* tetragonal NaSr2SiI (space group P4mm, tetragonal): r²SCAN (remark: without LO-TO splitting) top zone-centre optical mode 276 1/cm
* hexagonal Sc4ZnPb (space group P-6m2, hexagonal): GGA-PBEsol lattice parameter along the a axis 4.927 Å, c-axis length 6.125 Å, density 5.834 g/cc, average nearest-neighbor distance ⟨dNN⟩ 2.895 Å
* alpha-Ge3N4, -2.4% (0001) biaxial strain: GGA-PBE lattice parameter along the a axis 8.098 Å, c-axis length 6.096 Å, density 5.256 g/cc, average nearest-neighbor distance ⟨dNN⟩ 1.832 Å, shortest bond length from N to its first coordination sphere 1.821 Å, longest center-to-vertex distance in the N coordination polyhedron 1.856 Å; vs expt.: unstrained Ge3N4 (α, P31c): a = 8.202, c = 5.941 Å, density 5.25 g/cm³
* hexagonal TiSiC2 (space group P6_3mc, hexagonal), uniaxial strain ∥ [1-100]: -4.5%, transverse dimensions constant: GGA-PBE conduction-band effective mass 0.38 m_e
* Mg3Zn5O8 (space group P3m1): DFT-LDA calculated direct gap Eg,dir 1.294 eV
* 2H-Ge, (0001) biaxial strain, ε∥ = -3%, ε⊥ = 0: PET-OMat-S (machine-learned potential) (remark: without LO-TO splitting) top zone-centre optical mode 298 1/cm; vs expt.: unstrained Ge (4-layer polytype, P63/mmc): highest zone-centre phonon 299 cm⁻¹ (powder, Raman)
* spinel CdCr2S4, (001) biaxial strain, ε∥ = +2.25%, ε⊥ = 0: GGA-PBE (remark: without LO-TO splitting) top zone-centre optical mode 344 1/cm; vs expt.: unstrained CdCr2S4 (cubic spinel, Fd-3m): highest zone-centre phonon 396 cm⁻¹ (single crystal, Raman scattering)
* tetragonal BaFe4Cu5Sn4 (space group I4/mcm, tetragonal): GGA-PBE net spin moment 0.00 Bohr magnetons per atom
* rhombohedral ordered Sn0.5Ge0.5 (space group R-3m, rhombohedral), uniaxial strain ∥ [11-20]: +2.25%, transverse dimensions constant: PBE+SOC average DOS within approximately ±0.2 eV of the Fermi level 0.051 states/eV per atom
* rhombohedral GaS (space group R-3m, rhombohedral), -1.2% (0001) biaxial strain: r²SCAN+rVV10 lowest zone-centre optic mode frequency (negative when imaginary) 75.57 1/cm
* rhombohedral NaBiTi2O6 (space group R3, rhombohedral), under 4 GPa: DFT-LDA mean atomic volume 11.0 Å³/atom
* MoS2, nanosheet, uniaxial strain of +3% parallel to the shortest primitive vector: GLLB-SC calculated band gap 2.23 eV
* O1-NiO2 (space group P-3m1, trigonal), -1% (0001) biaxial strain: DFT-LDA mean atomic volume 8.8 Å³/atom
* monoclinic Mg4SSe2Te (space group Pm, monoclinic): GGA-PBEsol conduction-band effective mass 0.20 m_e
* thortveitite-type Y2Si2O7, +0.75% (100) biaxial strain: GGA-PBEsol strain-induced change in total energy 0.717 meV atom⁻¹, average in-plane stress (tensile positive) 1.403 GPa
* tetragonal ScGeSbTe4 (space group I-4m2, tetragonal), -0.75% (001) biaxial strain: PET-OMAD-S (machine-learned potential) mean atomic volume 29.0 Å³/atom
* tetragonal Ga2Cu (space group P4/mmm, tetragonal): GGA-PBE calculated band gap 0.00 eV
* trigonal ordered In0.5Ga0.5P (space group P3m1, trigonal): PET-OMat-S (machine-learned potential) heat of formation -0.29 eV/atom
* orthorhombic AuTe2I (space group Pmma, orthorhombic), -3% (001) biaxial strain: GGA-PBE (remark: doubtful) average DOS within approximately ±0.2 eV of the Fermi level 0.173 states/eV per atom
* W3MoO12 (space group P4), -1.2% biaxial strain in the (100) plane: GGA-PBEsol strain-induced change in total energy 2.749 meV atom⁻¹, average in-plane stress (tensile positive) -2.474 GPa
* cubic ordered AlSb0.25As0.75 (space group P-43m, cubic): GGA-PBEsol mean atomic volume 24.4 Å³/atom
* rhombohedral ordered AlAs0.8Sb0.2 (space group R3m, rhombohedral), under uniaxial strain of -0.8% in the [0001] direction: GGA-PBEsol conduction-band effective mass 0.32 m_e
* B1 PbS, +3.6% [001]/[110] shear strain: PET-MAD-S 1.6 (machine-learned potential) (remark: without LO-TO splitting) top zone-centre optical mode 81 1/cm; vs expt.: unstrained PbS (Fm-3m): highest zone-centre phonon 65 cm⁻¹ (at 300 K)
* cubic S (space group Pm-3m, cubic): r²SCAN+rVV10 average DOS within approximately ±0.2 eV of the Fermi level 0.429 states/eV per atom
* trigonal ordered ZnS0.75Se0.25 (space group P3m1, trigonal), under 4.5 GPa: GGA-PBEsol mean atomic volume 19.0 Å³/atom
* monoclinic PtVGeSi (space group Pm, monoclinic): GGA-PBEsol average DOS within approximately ±0.2 eV of the Fermi level 0.621 states/eV per atom
* Bi3Ta2N3O4 (space group I-4m2): MACE-MPA-0 (machine-learned potential) (remark: without LO-TO splitting) top zone-centre optical mode 539 1/cm
* rhombohedral GeSb2Se4 (space group R3m, rhombohedral): PET-OMAD-S (machine-learned potential) (remark: doubtful: it includes the strain energy of another functional's geometry) energy difference ΔE with respect to the I-4m2 phase -73.96 meV atom⁻¹
* tetragonal ordered Zr0.5Ti0.5O2 (space group I-4m2, tetragonal), +1% (001) biaxial strain: GGA-PBE lowest zone-centre optic mode frequency (negative when imaginary) -202.6 1/cm, orientationally averaged electronic relative permittivity εr,∞ 5.616
* tetragonal ZrO2 (space group P4_2/nmc, tetragonal), under uniaxial strain of +1.2% in the [001] direction: RPBE (remark: without LO-TO splitting) top zone-centre optical mode 612 1/cm; vs expt.: unstrained ZrO2 (tetragonal, P42/nmc): highest zone-centre phonon 648 cm⁻¹ (powder, Raman spectroscopy)
* monoclinic ordered PdGe0.5Si0.5 (space group P2_1, monoclinic), (100) biaxial strain, ε∥ = +3%, ε⊥ = 0: GGA-PBEsol (remark: doubtful) strain-induced change in total energy 21.64 meV atom⁻¹
* LaYAl2O6 (space group I-42m): GGA-PBEsol calculated band gap 3.60 eV